DFT results

## WGe3O8 (C2), on the lattice of WSi3O8
HSEsol results
calculated minimum direct energy gap: 2.344 eV

## Ag3SCl (R3)
PET-MAD-S 1.6 (machine-learned potential) results
V/N: 21.9 Å³ per atom

## frohbergite (FeTe2)
DFT-LDA results
remark: doubtful: so small a gap may close between the k-points
calculated bandgap: 0.03 eV
experiment: band gap 0.92 eV (thermal gap)

## 1T-SnSe2, +0.5% uniaxial strain along [1-100]
PBE+D3(BJ) results
lattice parameter a: 3.848 Å
c: 5.986 Å
mass density: 6.001 g/cc
mean distance to the closest neighbouring atom: 2.727 Å
shortest Se–neighbor distance in the first coordination shell: 2.727 Å
d_max from Se to its first coordination shell: 2.733 Å
experiment: unstrained SnSe2 (P-3m1): a = 3.811, c = 6.137 Å (powder X-ray diffraction); unstrained SnSe2 (trigonal, P-3m1): density 6.01 g/cm³

## W2Ag (P-3m1)
PBEsol+SOC results
D(E) averaged from about 0.2 eV below to about 0.2 eV above E_F: 0.714 states/eV per atom
avg. Fermi velocity v_F: 4.135 10⁵ m/s

## Hf2Ag (I4/mmm)
SevenNet-0 (machine-learned potential) results
V/N: 20.8 Å³ per atom

## Y2TaNbO8 (C2)
GGA-PBEsol results
V/N: 12.1 Å³ per atom

## Ga (Cmce), +3.6% biaxial strain in the (100) plane, other dimensions held
GGA-PBE results
mean distance to the closest neighbouring atom: 2.621 Å
shortest Ga–neighbor distance in the first coordination shell: 2.621 Å
d_max from Ga to its first coordination shell: 2.854 Å

## Fe3GaC (Pm-3m), spins ferromagnetic
WC results
calculated bandgap: 0.00 eV

## beta-LiAl (Fd-3m), +1.5% biaxial strain in the (001) plane, other dimensions held
DFT-LDA results
D(E) averaged from about 0.2 eV below to about 0.2 eV above E_F: 0.185 states/eV per atom
avg. Fermi velocity v_F: 5.493 10⁵ m/s

## Be4TaCr (P63/mmc)
GGA-PBE results
lattice parameter a: 4.415 Å
c: 14.53 Å

## CdZrO3 (R3c)
GGA-PBEsol results
elastic tensor component C13: 125.1 GPa
elastic tensor component C33: 207.8 GPa
elastic tensor component C44: 69.47 GPa
ν (Hill average): 0.330
aggregate compressional wave velocity V_P: 6.367 km s⁻¹
aggregate shear-wave velocity V_S: 3.204 km s⁻¹

## Mo2Pd3 (Cmcm)
PET-OMAD-S (machine-learned potential) results
elastic-constant Debye temperature T_D: 384.5 K

## AgCuNiBi (F-43m)
PET-OMat-S (machine-learned potential) results
remark: without LO-TO splitting
maximum zone-center phonon frequency (no LO-TO splitting): 133 1/cm

## MgZnSe2 (R-3m), -2% uniaxial strain along [0001]
GGA-PBEsol results
remark: doubtful: the gap is so narrow that the bands may be inverted
m_e*: 0.21 m_0

## Cd2SiMoO7 (Cm)
HSE results
calculated bandgap: 3.71 eV

## Zn2Hg2Se3Te (Pm), at 6 GPa
r²SCAN results
calculated minimum direct energy gap: 0.442 eV

## ScTaSe2Te2 (P3m1)
PBE+D3(BJ) results
remark: doubtful: the k-mesh, or the interpolation on it, may be too coarse
D(E) averaged from about 0.2 eV below to about 0.2 eV above E_F: 0.652 states/eV per atom

## BaAl2SnO6 (P4/mmm)
GGA-PBEsol results
D(E) averaged from about 0.2 eV below to about 0.2 eV above E_F: 0.201 states/eV per atom

## α-Li3N, +1.5% biaxial strain in the (10-10) plane
GW (G0W0@PBE) results
calculated bandgap: 1.70 eV
experiment: unstrained Li3N (hexagonal alpha-Li3N, P6/mmm): band gap 2.18 eV (single crystal, optical measurement)

## alpha-PbO2-type TiO2, +3% biaxial strain in the (010) plane, other dimensions held
mBJ results
hole effective mass (harmonic mean over directions): 1.998 m_0
experiment: unstrained TiO2 (anatase, I41/amd): hole mass 0.8 m_e (298 K)

## CoPt2NiSi4 (Pm)
rev-vdW-DF2 results
D(E) averaged from about 0.2 eV below to about 0.2 eV above E_F: 0.301 states/eV per atom

## NbSn2O6 (P-3m1)
r²SCAN results
remark: doubtful: it includes the strain energy of another functional's geometry
formation energy: -1.93 eV per atom

## ZnSnO2 (P4mm), at 3 GPa
rev-vdW-DF2 results
m_e*: 0.47 m_0

## Sc2H3P3O9 (P63/m), -1.5% biaxial strain in the (0001) plane
GGA-PBE results
lattice strain perpendicular to the (0001) planes: 0.329 %

## SnSi2CGe2 (Imm2), +2.4% biaxial strain in the (010) plane, other dimensions held
GGA-PBE results
calculated bandgap: 0.00 eV

## hcp Co (P63/mmc), started as P-3m1
GGA-PBE results
mass density: 9.071 g/cc
mean distance to the closest neighbouring atom: 2.472 Å
lattice parameter a: 2.488 Å
c: 4.024 Å
shortest interatomic distance involving Co: 2.472 Å
experiment: density 8.7 g/cm³ (293 K), a = 2.507, c = 4.069 Å (293 K)

## Au3Ag3Sn2 (Amm2), -3.6% biaxial strain in the (001) plane, other dimensions held
DFT-LDA results
average in-plane normal stress (+ tensile, − compressive): -13.03 GPa

## TaWMoP3 (P3m1)
revPBE results
remark: doubtful: the k-mesh, or the interpolation on it, may be too coarse
D(E) averaged from about 0.2 eV below to about 0.2 eV above E_F: 0.436 states/eV per atom

## CdHgBe2S4 (P3m1), +1.5% uniaxial strain along [0001], other dimensions held
PET-OMat-S (machine-learned potential) results
elastic strain energy: 2.139 meV/atom
uniaxial stress (+ tensile, − compressive): 2.277 GPa

## TiSiC2 (P63mc)
GGA-PBE results
remark: doubtful
hole effective mass (harmonic mean over directions): 1.636 m_0

## Be3InPBi2 (P-6m2)
r²SCAN results
remark: doubtful
c: 12.86 Å